First-principles data

Compound  Symmetry  Case  Method  Remark  Result  measured
W4Hf9S  P6_3/mmc  neutral Hf on the W site (next to 6 Hf and 6 W), 28-atom cell, from the pure elements  PBE+rVV10L  doubtful: it includes the strain energy of another functional's geometry  E_form 1.0 eV  -
W2TaN3(10-10)  P-62c  8.7 Å film  SevenNet-0 (machine-learned potential)  -  surface energy σ 1.3 J/m^2  -
ZrHfAl4C5  R3m  neutral Hf on the Al site (site 2 of 4), 33-atom cell  optB88-vdW  -  mean density of states in a window of roughly ±0.4 eV centred on EF 0.116 states/eV per atom  -
Sn2SeTe  P2_1/m  two-dimensional structure, 2 layers  HSE06@PBE  -  calculated min. direct gap 1.240 eV  -
Al5SbP2As2  P1  -  PET-MAD-S 1.6 (machine-learned potential)  -  formation energy -0.6 eV per atom  -
Al2GaP3  -  (010)-cut slab, about 12 Å thick ({110} on the underlying cubic axes), with As for the outermost P  RPBE+D3  -  ionization potential (IP) 5.3 eV  -
ZrSSe  P-3m1  two-dimensional structure, 3 layers  rSCAN  -  calculated bandgap energy 0.8 eV  ZrSSe (P-3m1): band gap 1.46 eV (single crystal, n-type, approximate)
HfZrGeTiO8  I-4  -  r2SCAN  -  calculated largest eigenvalue gap in the neighborhood of the Fermi level 3.658 eV; calculated highest occupied to lowest unoccupied eigenvalue gap 3.658 eV  -
CuInO2  P63/mmc  under -3.6% of biaxial strain in the (0001) plane  PBEsol  -  unit-cell edge length a 3.181 Å; lattice constant c 11.80 Å  -
Cu3Ca2SrO6  P2/m  F-for-O substitution (site 1 of 2), 1 in 12  SevenNet-l3i5 (machine-learned potential)  -  substitution energy -1.5 eV  -
Pt3S2Se4  C2/m  neutral Se monovacancy (site 1 of 2), 27-atom cell, from the pure elements  PBE+D3(BJ)  -  E_form 2.0 eV  -
AlCuAsBr  I2_12_12_1  Pb-for-Al substitution, under -1.6% of biaxial strain in the (001) plane (on the ordered crystal's own axes), 12.5% Pb  revPBE+D3  doubtful  total spin moment per cell 0.106 μB; maximum spin magnetic moment on a single atom 0.040 μB  -
MgSc2O4  Fd-3m  neutral Mg monovacancy, 28-atom cell, from the pure elements  MACE-MPA-0 (machine-learned potential)  -  E_form 8.0 eV  -
Ti2GeSiO8  C2  -  r2SCAN  -  average distance between Ti and its 4 nearest neighbours 1.801 Å  -
InScN2  Pmmn  -  LDA  -  calculated largest eigenvalue gap in the neighborhood of the Fermi level 1.681 eV; calculated highest occupied to lowest unoccupied eigenvalue gap 1.681 eV  -
Ni2Ge  P63/mmc  -  LDA  -  mean density of states in a window of roughly ±0.4 eV centred on EF 0.575 states/eV per atom  -
B2 PdAl  Pm-3m  -  MEAM (force field)  -  volume per atom 13 Å³/atom  -
TiSe2  -  Bi-for-Ti substitution in a sheet, 8.33% Bi  r2SCAN+rVV10  -  vacuum work function 5.6 eV  -
hydrophilite (CaCl2)  -  (0 1 0) surface, 16.0 Å film  HSE06@PBE  -  calculated min. direct gap 6.911 eV  bulk CaCl2 (Pnnm): band gap 10.5 eV (single crystal, XPS and quantum yield)
vacancy-ordered double perovskite SnRb2Cl6  -  -  r2SCAN  -  calculated bandgap energy 3.0 eV  optical gap 4.42 eV (powder, diffuse reflectance)
SnZrTe4  P2/m  neutral Sn on the Te site (next to 2 Sn and 1 Zr), 24-atom cell, from the pure elements  r2SCAN  doubtful: it includes the strain energy of another functional's geometry  E_form 0.7 eV  -
berndtite (SnS2)  P-3m1  Sb-for-Sn substitution, under -1.6% of biaxial strain in the (0001) plane, 1 in 18  PBE+rVV10L  doubtful: it includes the strain energy of another functional's geometry  substitution energy 1.1 eV  -
ZnMgSe2  -  (11-20)-cut slab, about 10 Å thick  revPBE+D3(BJ)  -  ionization potential (IP) 5.9 eV  -
Al2Rh  P4/mmm  neutral Rh interstitial, 24-atom cell, Al-rich  PBEsol  -  E_form -0.4 eV  -
Hg5Se2Te3  R3m  -  PBEsol  -  volume per atom 32 Å³/atom  -
W3GeSi5  Fmm2  Ga-for-Si substitution (next to 3 Ge, 2 Si and 5 W), 1 in 15  PBE  -  mean density of states in a window of roughly ±0.4 eV centred on EF 0.192 states/eV per atom  -
BiSb(11-20)  R3m  11.1 Å film  PBE  -  ionization potential (IP) 4.4 eV  -
HfGe3Si4O16  P1  -  MACE-MPA-0 (machine-learned potential)  -  Debye temperature from elastic wave velocities 324.1 K  -
WVSi4  P-1  -  r2SCAN  -  mean density of states in a window of roughly ±0.4 eV centred on EF 0.301 states/eV per atom  -
TiSiO4  Cmmm  (010) surface, 15.6 Å film  PBE+U  -  ionization potential (IP) 7.3 eV  -
Al4In4As3Sb5  Cm  -  PBEsol  -  calculated highest occupied to lowest unoccupied eigenvalue gap 0.000 eV  -
W2Hf2C3  R-3m  -  r2SCAN  -  mean density of states in a window of roughly ±0.4 eV centred on EF 0.438 states/eV per atom  -